According to r²SCAN, YRh2Si2 in #139 (P = 6 GPa) has a volume of 15.7 Å³ per atom.
At the GGA-PBEsol level, ordered Hf0.75Zr0.25O2 in #111 ((001) biaxial strain, ε∥ = +1%, ε⊥ = 0) (remark: doubtful) shows a hole mass (harmonic mean over directions) of 1.508 m_e.
At the r²SCAN level, LaSi2NbO8 in #119 ((001)-plane biaxial strain: +2.25%) shows a computed band gap of 2.48 eV.
According to EAM (force field), TiAg in #221 has a volume of 17.9 Å³ per atom. In experiments on TiAg (P4/mmm), the volume is 17.17 Å³/atom (diffraction).
According to LDA, BaFI in #216 (P = 4 GPa) has a volume of 30.6 Å³ per atom. Experiment gives BaFI (P4/nmm) at ambient pressure a volume of 28.74 Å³/atom (diffraction).
According to MACE-MPA-0 (machine-learned potential), bcc Fe in #229 has a volume of 11.9 Å³ per atom. In experiments on Fe (Im-3m), the volume is 11.78 Å³/atom (298 K, diffraction).
At the LDA level, a 2D sheet of PbO (under an in-plane biaxial strain of -2%) shows an energy relative to the unstrained cell of 6.286 meV/atom and a mean in-plane stress, positive in tension of -1.373 N/m.
At the GGA-PBE level, ordered Ba0.5Ca0.5VO3 in #123 (remark: doubtful) shows a magnetic moment of 0.07 μB per atom.
At the PBEsol+D3 level, CdHgPCl in #25 ((010) biaxial strain, ε∥ = +2.4%, ε⊥ = 0) shows an electron effective mass of 0.18 electron masses.
According to PET-MAD-S 1.6 (machine-learned potential), rock salt LuS in #225 has a bulk modulus of 105 GPa.
At the GGA-PBEsol level, Mg2Ni3O8 in #186 shows a lowest optical phonon at the zone centre (negative if imaginary) of 90.35 cm⁻¹.
At the SCAN level, Hf2TiVN4 in #65 ((001)-plane biaxial strain: +1%) (remark: doubtful) shows a computed band gap of 0.00 eV.
At the HSE06@PBE level, SiP2O7 in #14 shows a computed smallest direct gap of 7.433 eV.
At the r²SCAN level, Cu2CoSnSe4 in #42 shows a density of states within about 0.4 eV of the Fermi level of 0.217 states/eV per atom and a largest spin moment on one atom of 2.181 μB.
According to HSEsol, YSc2In3N6 in #156 has a computed band gap of 2.20 eV.
At the GGA-PBEsol level, TiTaAl4 in Amm2 (-3% uniaxial strain along [010], other dimensions held) shows a computed band gap of 0.00 eV.
According to LDA, SnSeTe in P3m1 (-2% biaxial strain in the (0001) plane) has a computed band gap of 0.00 eV.
According to GGA-PBEsol, LiInSnSb2 in #115 has a density of states within about 0.2 eV of the Fermi level of 0.422 states/eV per atom.
At the GGA-PBEsol level, LiBiS2 in #123 ((001) biaxial strain, ε∥ = +2.25%, ε⊥ = 0) shows an energy relative to the unstrained cell of 10.25 meV/atom and a mean in-plane stress, positive in tension of 3.237 GPa.
According to GGA-PBE, Mg6Mn16Ge6Si in #225 has a lattice constant a of 11.92 Å.
According to LDA, PtNiAl3 in P3m1 (+3% biaxial strain in the (0001) plane) has a computed band gap of 0.00 eV.
At the revTPSS level, perovskite YCrO3 ((100)-plane biaxial strain: +2%) (remark: not the ground state) shows a computed band gap of 1.51 eV.
At the SCAN level, MgSn2O5 in #63 (remark: doubtful: it includes the strain energy of another functional's geometry) shows a formation energy of -2.17 eV per atom.
At the PBE+D3(BJ) level, orthorhombic LiInS2 (+0.75% [100]/[010] shear strain) shows a computed band gap of 2.22 eV. In the lab, unstrained LiInS2 (Pna21) shows a band gap of 3.57 eV (298 K).
At the GGA-PBEsol level, K2HF in #123 ((110)-plane biaxial strain: +3%) shows an electron effective mass of 0.73 electron masses.
According to GGA-PBE, B2 LuMg has a volume of 25.8 Å³ per atom. Experimentally, it has a volume of 25.33 Å³/atom (diffraction).
According to PBE+U, cubic perovskite KNiF3 (uniaxial [110] strain of -2.4%) (remark: doubtful) has an electron effective mass of 2.33 electron masses.
At the GFN1-xTB (tight binding) level, Si-II shows a volume of 16.8 Å³ per atom. As measured, Si (Fd-3m) has a volume of 20.02 Å³/atom (298 K, diffraction).
At the MACE-MPA-0 (machine-learned potential) level, FeSbO4 in Cmmm (-1.2% uniaxial strain along [010]) shows a highest zone-centre vibration of the computed cell of 661.6 cm⁻¹, an energy relative to the unstrained cell of 1.050 meV/atom and a uniaxial stress, positive in tension of -2.436 GPa.
At the GFN1-xTB (tight binding) level, Ir7Ni in #12 ((100)-plane biaxial strain: -1.2%) shows an energy relative to the unstrained cell of 4.026 meV/atom and a mean in-plane stress, positive in tension of -4.392 GPa.
At the PBE+D3(BJ) level, AlBNAs in #187 shows a bulk modulus of 81 GPa.
At the SevenNet-l3i5 (machine-learned potential) level, ideal beta-cristobalite GeO2 shows a formation energy of -1.50 eV per atom. As measured, GeO2 (phase not stated) has a formation enthalpy of -551 kJ/mol (298 K).